Computed values

crystal & functional & result & experimental value \\
\hline
B2 CsI & HSE06@PBE & theoretical band gap E$_g$ 4.92 eV & band gap 6.2 eV \\
GaP & optB88-vdW & V/N 21.3 Å³/atom & volume 20.24 Å³/atom (diffraction) \\